crystal, space group, case, measured, functional, volume [Å³ per atom]
cubic Si, Ia-3, -, volume 18.26 Å³/atom (diffraction), SG4, 17.6
trigonal ZnSiN2, P3m1, under 6 GPa, -, GGA-PBEsol, 10.1
Cs2K3NaH4F2, C2, +1.5% biaxial strain in the (001) plane, -, r2SCAN+SOC, 23.7
rhombohedral RbFeO3, R-3m, -, -, MACE-MPA-0 (machine-learned potential), 16.8
hexagonal WN2, P6422, -, WN2 (R-3m): volume 13.18 Å³/atom (diffraction), BEEF-vdW, 21.3
Ga3AsP2, Cmc21, -, -, GGA-PBEsol, 20.9
tetragonal Mg2AgInSe4, I-42m, (100) plane strained biaxially by -1.5%, -, r²SCAN, 26.9
monoclinic Ba2N2H, C2/c, (001) plane strained biaxially by -2%, -, SevenNet-0 (machine-learned potential), 21.3
tetragonal AuZn2AlTe4, I-42m, -, -, PET-OMat-S (machine-learned potential), 30.2
trigonal ordered HgSe0.25Te0.75, P3m1, -, -, DFT-LDA, 32.2
scheelite-type LuVO4, -, -, "LuVO4 (I41/amd): volume 12.80 Å³/atom (298 K, diffraction)", r2SCAN+D3(BJ)-ATM, 11.2
Mo4Si2CN, P-3m1, -, -, DFT-LDA, 12.3